As measured, NaScO2 (R-3m) has a volume of 11.77 Å³/atom (diffraction). PBEsol predicts that NaScO2 (I41/amd) has a mean atomic volume of 11 Å³/atom.

r2SCAN gives Bi (P4/nmm, #129) (remark: doubtful) a DOS within ~0.2 eV of E$_{F}$ of 0.559 states/eV per atom and a mean Fermi velocity ⟨v$_{F}$⟩ of 13.92 10⁵ m/s.

MACE-MPA-0 (machine-learned potential) predicts that Cd5S3Se2 (R3m) has a mean atomic volume of 28 Å³/atom.

PET-OMAD-S+D3(BJ) (machine-learned potential) predicts that ordered NaBr$_{0.75}$Cl$_{0.25}$ (Pm-3m, #221) has a mean atomic volume of 24 Å³/atom.